DFT results

When the (001) surface of Ni (space group Fm-3m) (8.7 Å film) is calculated with PBE, the net magnetic moment μ is 0.64 μB per atom.

We ran PBEsol on orthorhombic palladium monogermanide and found that its atomic volume is 15.8 Å³/atom. Measurements on PdGe (Pnma) find a volume of 15.75 Å³/atom (diffraction).

We ran revTPSS on titanium-site bismuth (site 1 of 2) in ordered Zr0.2Ti0.8N (space group Immm) (Bi doping level: 25%) and found that its average DOS within approximately ±0.4 eV of the Fermi level is 0.392 states/eV per atom.

When a (100)-oriented surface of titanium monosilicide (TiSi) (space group Cmmm) (10.9 Å thick film) is calculated with PBE, the mean nearest-neighbour distance is 2.620 Å, the separation of the film's two opposite outermost atomic planes is 9.144 Å and the shortest nearest-neighbor distance is 2.590 Å.

We ran PBEsol on D022 titanium trialuminide and found that its average DOS within approximately ±0.2 eV of the Fermi level is 0.436 states/eV per atom and its mean Fermi speed is 4.600 10⁵ m/s.

We ran PET-OMat-S+D3(BJ) (machine-learned potential) on In2N4ScY (space group Pmm2) and found that its atomic volume is 12.8 Å³/atom.

When Bi3Br4O4Sb (space group I4mm) is calculated with LDA, the conduction-band effective mass is 0.45 m0.

We ran PBE on the (100) surface of α-cristobalite SiO2 (space group P41212) (5.0 Å film) and found that its EA is 2.74 eV. As measured, SiO2 (phase not stated) has an electron affinity of 0.9 eV.

When tin-site bismuth in vacancy-ordered double perovskite cesium hexaiodostannate(IV) (1-in-4 replacement) is calculated with PET-MAD-S 1.6 (machine-learned potential), the substitution energy E_sub is 0.30 eV.

We ran PBEsol on the (11-20) surface of TiMoN2 (space group P-6m2) (8.5 Å film) and found that its mean nearest-neighbour distance is 2.062 Å, its separation of the film's two opposite outermost atomic planes is 7.023 Å and its shortest nearest-neighbor distance is 1.968 Å.

When the (11-20) surface of Zn2SSe (space group R3m) (7.8 Å film) is calculated with PBE+D3(BJ), the EA is 3.62 eV.

When a (100)-oriented surface of tantalum diarsenide (TaAs2) (space group C2/m) (12.2 Å thick film) is calculated with PBEsol, the E_vac − E_F is 4.79 eV.

We ran PBE on AlInN4Sc2 (space group C2/m) and found that its m_h* (harmonic average over directions) is 0.662 m0, its G_VRH is 117.2 GPa, its aggregate Young's modulus Y (VRH) is 292.4 GPa, its ν_H is 0.247 and its polycrystalline longitudinal elastic wave velocity v_l is 8.083 km/s.

When ordered Ga1.5Al0.5S3 (space group R3) is calculated with PBEsol, the atomic volume is 17.7 Å³/atom.

When a neutral vacant gallium site in GaIn2N3 (space group Imm2) (30-atom host supercell) is calculated with PBEsol, the M_tot per cell is 3 μ_B and the maximum spin magnetic moment on a single atom is 0.434 μ_B.

We ran PBE on a sheet of BiSbTe3 (under +0.8% of biaxial strain in its plane) and found that its EA is 4.37 eV.

When the (100) surface of HfPtGe2 (space group Pmn21) (7.7 Å film) is calculated with MACE-MPA-0 (machine-learned potential), the surface energy per unit area is 1.27 J/m².

We ran PBEsol on bismuth-site lead (site 2 of 2) in a sheet of Bi2InS2SbTe4 (1-in-4 replacement) and found that its E_vac − E_F is 5.32 eV.

When the (0001) surface of Li3Ag (space group P63/mmc) (7.0 Å film) is calculated with PBEsol, the E_vac − E_F is 3.45 eV.

When PdRuSi4 (space group R-3m) is calculated with PBEsol, the average DOS within approximately ±0.2 eV of the Fermi level is 0.343 states/eV per atom.

When oxygen-site hydrogen (5-fold site) in BNa2O3Rb (space group Pmmn) (H doping level: 8.33%) is calculated with LDA (remark: doubtful), the theoretical widest DOS gap near the Fermi level E_F is 2.667 eV.

When Be2YNbSi2 (space group P-3m1) (under +2% of biaxial strain in the (0001) plane (on the ordered crystal's own axes)) is calculated with PBE, the average DOS within approximately ±0.4 eV of the Fermi level is 0.271 states/eV per atom.

When tantalum-site molybdenum in C2TaV (space group R-3m) (1-in-7 replacement) is calculated with MACE-MPA-0 (machine-learned potential), the substitution energy E_sub is 1.32 eV.

When SnPtS2Se2 (space group C2/m) is calculated with r2SCAN, the average DOS within approximately ±0.2 eV of the Fermi level is 0.040 states/eV per atom.

When 3C-elemental silver is calculated with PBE+D3(BJ) (remark: doubtful), the average DOS within approximately ±0.2 eV of the Fermi level is 0.265 states/eV per atom.

When aluminum-site cerium in AlGaO3 (space group R32) (1-in-8 replacement) is calculated with PBEsol, the substitution energy E_sub is 1.91 eV.

When a 2D slab of 1T-platinum(IV) sulfide (space group P-3m1) (1-layer slab) is calculated with HSE06@PBE, the theoretical smallest direct gap is 2.808 eV.

When a neutral S-on-Sn antisite (site 2 of 2) in HfTiSn2S8 (space group P3m1) (36-atom cell, from the pure elements) is calculated with PET-OMAD-S (machine-learned potential) (remark: doubtful: it includes the strain energy of another functional's geometry), the formation enthalpy is 2.49 eV.

When a sheet of Sn4Se5S3 (space group Cm) (3 layers) is calculated with r2SCAN+D3(BJ)-ATM (remark: doubtful), the VBM depth below vacuum is 6.32 eV.

When the (100) surface of AgPt3Au2 (space group C2) (4.6 Å film) is calculated with rev-vdW-DF2, the E_vac − E_F is 5.68 eV.

We ran WC on BiSbSe2Te (space group R3m) and found that its theoretical widest DOS gap near the Fermi level E_F is 0.289 eV and its theoretical E_LUMO − E_HOMO is 0.289 eV. In experiments on BiSbSe2Te (alloy, R-3m), the band gap is 0.26 eV (5 K, onset of infrared transmittance).

We ran r2SCAN on a (100)-oriented surface of ordered Si0.5Sn0.5 (space group Imm2) (8.4 Å thick hydrogen-passivated film) and found that its nucleus-to-nucleus film thickness excluding hydrogen atoms is 6.539 Å and its closest contact distance among atoms other than hydrogen is 2.343 Å.